Calculated properties

BLYP run on LaB6 (Pm-3m) finished: volume per atom = 10.5 A^3/atom [measured: volume = 10.26 Å³/atom (diffraction)]
WC run on Ni3Ag3Sn2 (Pm), +1.2% biaxial strain in the (001) plane finished: volume per atom = 15.8 A^3/atom